Computed values

cubic Pd2Si (Fm-3m, No. 225) | WC | formation energy: -0.59 eV atom⁻¹; vs measured: Pd2Si (P-62m): formation enthalpy -240.2 kJ/mol
cubic Ca3MgC (Pm-3m, No. 221) | LAK (remark: doubtful: it includes the strain energy of another functional's geometry) | formation energy: 0.18 eV atom⁻¹
SbInO3 (R3c) | PBEsol | formation energy: -1.43 eV atom⁻¹
cubic CrFeSi2 (Fm-3m, No. 225) | MACE-MPA-0 (machine-learned potential) | formation energy: -0.24 eV atom⁻¹
tetragonal Sr2Pt6BC (P4mm, No. 99), 1 + 1 superlattice | vdW-DF3-opt1 (remark: doubtful: it includes the strain energy of another functional's geometry) | formation energy: -0.46 eV atom⁻¹
zircon-type LuCrO4 | PBEsol | formation energy: -2.65 eV atom⁻¹
trigonal ZnCd5Se2Te4 (P3m1, No. 156) | PET-OMat-S+D3(BJ) (machine-learned potential) | formation energy: -0.41 eV atom⁻¹
monoclinic Ta2Nb5V5 (P2/m, No. 10), 1 + 1 superlattice | PET-OMat-S (machine-learned potential) | formation energy: 0.08 eV atom⁻¹
monoclinic Y4PdAuPb2 (Pm, No. 6), 1 + 1 superlattice | AM05 (remark: doubtful: it includes the strain energy of another functional's geometry) | formation energy: -0.69 eV atom⁻¹
orthorhombic Ti6NbMoCu4 (Pmmm, No. 47), 1 + 1 superlattice | r2SCAN | formation energy: -0.05 eV atom⁻¹
CsRbCu2SSe (Amm2), 1 + 1 superlattice | HSE06 | formation energy: -0.87 eV atom⁻¹
rhombohedral Li4ReWS6 (R32, No. 155), 2 + 2 superlattice | r2SCAN | formation energy: -0.91 eV atom⁻¹
triclinic ordered Nb2Se1.5S1.5 (P-1, No. 2), 2 + 2 superlattice | r2SCAN | formation energy: -1.15 eV atom⁻¹
trigonal Ni2Zn2Ge (P-3m1, No. 164) | r2SCAN | formation energy: -0.22 eV atom⁻¹
tetragonal AlS (I4/mmm, No. 139) | RPA@r2SCAN | formation energy: -1.02 eV atom⁻¹
orthorhombic CeGdNiZn3 (Pmm2, No. 25), 1 + 1 superlattice | PET-OMat-S (machine-learned potential) | formation energy: -0.35 eV atom⁻¹
tetragonal TaAuCoCd (I-4m2, No. 119) | r2SCAN (remark: doubtful: it includes the strain energy of another functional's geometry) | formation energy: 0.15 eV atom⁻¹
monoclinic Li2Se2AsPS2 (Pm, No. 6), 1 + 1 superlattice | r2SCAN | formation energy: -0.68 eV atom⁻¹
hexagonal Ni3Sn | PET-OMat-S (machine-learned potential) | formation energy: -0.18 eV atom⁻¹; vs measured: formation enthalpy -99.6 kJ/mol (LT, 298 K, nominal composition Ni0.74Sn0.26, tin solution calorimetry)
monoclinic TiSnSe2S2 (P2/m, No. 10), 2 + 2 superlattice | r2SCAN+D3(BJ) | formation energy: -0.90 eV atom⁻¹
trigonal ordered Sr0.5Ca0.5AgAs0.5P0.5 (P-3m1, No. 164), 2 + 2 superlattice | r2SCAN | formation energy: -0.88 eV atom⁻¹
Sc4Au2ZnAl (R-3m) | r2SCAN+SOC (remark: doubtful: it includes the strain energy of another functional's geometry) | formation energy: -0.67 eV atom⁻¹
tetragonal Pb5SnS6 (P4/mmm, No. 123) | optPBE-vdW | formation energy: -0.68 eV atom⁻¹
cubic V6GaIr (Pm-3, No. 200), 1 + 1 superlattice | OFR2 (remark: doubtful: it includes the strain energy of another functional's geometry) | formation energy: -0.38 eV atom⁻¹
AlB2-type NbB2 (P6/mmm, No. 191) | BEEF-vdW | formation energy: -0.74 eV atom⁻¹; vs measured: formation enthalpy -255.9 kJ/mol, or -0.8841 eV/atom (298 K, fluorine bomb calorimetry)
monoclinic ordered HfSi0.5Ge0.5O4 (P2/c, No. 13), 2 + 2 superlattice | r2SCAN | formation energy: -3.20 eV atom⁻¹
orthorhombic In2S (Cmcm, No. 63) | MS-PBEl (remark: doubtful: it includes the strain energy of another functional's geometry) | formation energy: -0.22 eV atom⁻¹
trigonal ordered RhAl0.5Ga0.5 (P-3m1, No. 164), 3 + 3 superlattice | PBEsol | formation energy: -0.90 eV atom⁻¹
orthorhombic ordered Sr0.5Ca0.5AuZn (Pmc2_1, No. 26), 1 + 1 superlattice | r2SCAN | formation energy: -0.63 eV atom⁻¹
tetragonal LaFe2Sn2 (I4/mmm, No. 139) | r2SCAN | formation energy: -0.23 eV atom⁻¹
tetragonal SrAu2Sn2 (P4/nmm, No. 129) | r2SCAN | formation energy: -0.59 eV atom⁻¹
tetragonal Ta8CuAuGa2 (P422, No. 89), 1 + 1 superlattice | r2SCAN | formation energy: -0.13 eV atom⁻¹